Computed values

crystal & symmetry & case & functional & result & measured \\
\hline
AuAlS2 & R-3m & +2% biaxial strain in the (0001) plane, other dimensions held & HSE06 & computed VBM–CBM gap 2.6 eV & - \\
LuBO3 & Pmmn & - & PET-OMAD-S (machine-learned potential) & mean atomic volume 12 Å3/atom & LuBO3 (R-3c): volume 11.31 Å³/atom (diffraction) \\